Simulation summary

| Compound | Symmetry | System | Theory | Result | experimental value |
|---|---|---|---|---|---|
| beta-silicon nitride | - | - | r2SCAN meta-GGA | volume 10 Å³/atom | volume = 10.39 Å³/atom (150 K, diffraction) |
| ScHf<sub>4</sub>N<sub>5</sub> | I4/m, no. 87 | -2% uniaxial deformation along [110] | DFT (PBEsol) | volume 11 Å³/atom | - |
| potassium tetrachloropalladate(II) | P4/mmm, no. 123 | under biaxial strain of +1.5% in the (001) plane | rev-vdW-DF2 | lowest optical phonon at the zone centre (negative if imaginary) 80.81 cm⁻¹ | - |
| SrMgTi<sub>2</sub>O<sub>6</sub> | Fm-3m, no. 225 | - | DFT (PBEsol) | density 4.399 g/cm³; mean distance to the nearest neighbour 2.087 Å; lattice constant a 7.711 Å; mean distance from the Mg site to its 12 nearest neighbours 2.726 Å | - |
| ordered Ge<sub>0.875</sub>Si<sub>0.125</sub> | Amm2, no. 38 | strained +6.75% in shear between [001] and [100] | DFT (PBE) | lowest optical phonon at the zone centre (negative if imaginary) 57.81 cm⁻¹ | - |
| HfTaCN | R3m | - | PET-OMat-S (machine-learned potential) | volume 12 Å³/atom | - |
| Sr<sub>3</sub>SiSe | P3m1, no. 156 | - | DFT (PBE) | lowest optical phonon at the zone centre (negative if imaginary) 40.57 cm⁻¹ | - |
| PbSiGe<sub>2</sub> | P3m1, no. 156 | - | PET-OMAD-S (machine-learned potential) | elastic constant C44 17.08 GPa | - |